Simulation summary

* B$_{2}$O$_{3}$ (boron trioxide) (R$\bar{3}$c), 2D slab, 2-layer: LDA electron affinity 2.70 eV
* wurtzite mercuric telluride (P6$_{3}$mc), (10$\bar{1}$0) facet, 4.0 Å thick film: PBE electron affinity 3.99 eV [measured: HgTe (F-43m): electron affinity 5.5 eV]
* MgGeTi2O6, sheet: MACE-MPA-0 (machine-learned potential) formation energy -2.65 eV/atom
* Ga$_{4}$Al$_{2}$As$_{5}$N (Pm), neutral As-on-Ga antisite (site 1 of 4), pure-element reservoirs, 24-atom supercell: AM05 (remark: doubtful: it includes the strain energy of another functional's geometry) formation energy 1.46 eV
* TiSi$_{2}$ (titanium disilicide), (001)-oriented film, thickness ~8 Å, Ta replacing the outermost Ti atoms: PBEsol work function 4.25 eV
* Ga$_{4}$AlPAs$_{4}$ (Imm2), (100) facet, 8.0 Å thick film: r2SCAN+D4 (remark: doubtful: the k-points may have missed a band edge, or a crossing of bands) electron affinity 3.99 eV
* Hf2TiSe6 (C2/m), sheet, 2 layers: rev-vdW-DF2 density of states within about 0.2 eV of the Fermi level 0.160 states/eV per atom
* Ag$_{2}$Cu$_{2}$Al intermetallic (R3m), (11$\bar{2}$0) facet, 8.4 Å thick film: r2SCAN work function 4.31 eV
* In3Ga2Al3N8 (P3m1), neutral Al-on-Ga antisite (site 2 of 2), 48-atom cell, from the pure elements: r2SCAN formation energy -1.93 eV
* MoSeTe (P63mc), sheet, 1 layer: rVV10 (remark: doubtful) ionization potential 4.91 eV
* BiBr$_{3}$ (bismuth tribromide) (C2/m), 2D slab, number of layers: 1: HSE06@PBE theoretical band gap 3.76 eV
* AlPSe$_{4}$ (C2), neutral Se-on-P antisite, 36-atom supercell: LDA (remark: doubtful) net spin moment of the cell 0.458 μB, largest spin moment on one atom 0.039 μB
* GdS (Fm-3m), (110) surface, 5.9 Å film: r2SCAN (remark: not the ground state) magnetic moment 3.72 μB/atom
* PtPdSi$_{2}$ (platinum palladium silicide) (Pmc2$_{1}$), (010) facet, 18.0 Å thick film: PBEsol surface energy 2.24 J/m2
* CdHgSeTe (P3m1), (11-20) surface, 4.5 Å film: PBE ionization potential 5.36 eV
* BN (Fmm2), sheet, 4 layers: rev-vdW-DF2 cleavage energy 0.39 J/m2
* Zr2TiN3 (P-3m1), (10-10) surface, 5.5 Å film: PBEsol work function 3.61 eV
* rock-salt ScS (Fm-3m), (001) surface, 12.9 Å film: PBEsol work function 2.91 eV
* LiAg (R-3m): PBE lattice constant a 2.943 Å, lattice constant c 13.30 Å, density 5.731 g/cm³, mean distance to the nearest neighbour 2.794 Å, shortest distance between two atoms 2.794 Å [measured: LiAg (CsCl type, Pm-3m): density 5.99 g/cm³]
* AlSb (aluminum antimonide) (F$\bar{4}$3m): PBE+D4 theoretical widest gap near the Fermi level 1.216 eV, theoretical gap between filled and empty levels 1.216 eV [measured: band gap 1.6 eV (sphalerite, 298 K)]
* Na4MoWO8 (F-43m): PBE energy of mixing from Na2MoO4 and Na2WO4 in the Fd-3m structure -0.097 meV/atom, hole mass (harmonic mean over directions) 4.680 m_e
* Ge2SiN4 (P21/m), (010) surface, 7.5 Å film: vdW-DF-C09 theoretical smallest direct gap 0.908 eV
* Fe$_{2}$Ni intermetallic (P$\bar{3}$m1), (0001) facet, 4.8 Å thick film: PBEsol density of states within about 0.2 eV of the Fermi level 0.951 states/eV per atom, spin polarisation near the Fermi level -60.51 %, largest spin moment on one atom 2.865 μB
* Hf$_{3}$Zr$_{2}$ intermetallic (C2/m), (001) facet, 21.7 Å thick film: PBE surface energy 1.83 J/m2
* FeTeS (P2$_{1}$/c): PBE shortest distance between two atoms 2.341 Å
* Zn2AsBr (R3m, rhombohedral), (11-20) surface plane, film thickness 10.1 Å: HSE06 ionization potential 5.39 eV
* ZnO (F-43m), (110) surface, 11.3 Å film: PBEsol electron affinity 4.98 eV [measured: ZnO (phase not stated): electron affinity 4.1 eV (from conduction band level relative to vacuum)]
* Li$_{3}$Ti$_{2}$Ni$_{2}$O$_{8}$ (lithium titanium nickel oxide) (C2/m), Cu dopant on a Ni site (site 1 of 2), substitution level 1/4: LDA lattice constant a 9.802 Å, lattice constant b 5.775 Å, lattice constant c 5.774 Å, mean distance from the doped site to its 6 nearest neighbours 2.054 Å, change in volume per atom 0.644 %
* GaAlP$_{2}$ (gallium aluminum phosphide) (P3m1): PET-MAD-S 1.6 (machine-learned potential) volume 20.4 Å³/atom
* TiNbCo$_{4}$ intermetallic (F$\bar{4}$3m): PBE lattice constant a 6.688 Å
* PdNiGe$_{2}$ (palladium nickel germanide) (Pmn2$_{1}$), (100) facet, 3.6 Å thick film: r2SCAN density of states within about 0.2 eV of the Fermi level 0.525 states/eV per atom
* hexagonal lanthanum(III) chloride (P6$_{3}$/m): PBEsol formation energy -2.51 eV/atom [measured: formation enthalpy -1071 kJ/mol (298 K, evaluated from experimental literature data)]